Formula, Space group, Case, Theory, Result, measured
Sc3AlIn2N6, P31m, -, PBE0, computed smallest direct gap 3.756 eV, -
tetragonal SrNi2Ge2, "I4/mmm, No. 139", -, GGA-PBEsol, "density of states within about 0.2 eV of the Fermi level 0.635 states/eV per atom; Drude plasma energy (mean over directions) 5.124 eV; Drude plasma energy (in the basal plane) 5.256 eV; Drude plasma energy (along c) 4.848 eV; resistivity times mean free path, ρλ (mean over directions) 10.12 10⁻¹⁶ Ω m²; resistivity times mean free path, ρλ (in the basal plane) 9.190 10⁻¹⁶ Ω m²", -
In3GaP4, Cm, +1% uniaxial strain along [001], GGA-PBEsol, computed smallest direct gap 0.539 eV, "In0.75Ga0.25P (P63mc): band gap 1.6 eV (nanostructure, 10 K, photoluminescence assigned to band-to-band emission)"
tetragonal ordered InP0.5As0.5, "P-4m2, No. 115", -2% axial strain in the [001] direction, GGA-PBEsol, volume 26.6 Å³ per atom, -